DFT results

Formula; Space group; Case; observed; Theory; Result
Cu2GaAlO4; P2/m, monoclinic; -; -; PBE+D2; electron effective mass 0.55 m_e
K4AgAuSbAs; Cm, monoclinic; -; -; GGA-PBEsol; volume 30.9 Å³/atom
SnCN2H5Cl3; Amm2; -; -; GGA-PBEsol; formation energy -0.60 eV/atom
CdF2; P42/mnm; -1.2% biaxial strain in the (001) plane; unstrained CdF2 (Fm-3m): volume = 13.03 Å³/atom (diffraction); GGA-PBEsol; volume 15.2 Å³/atom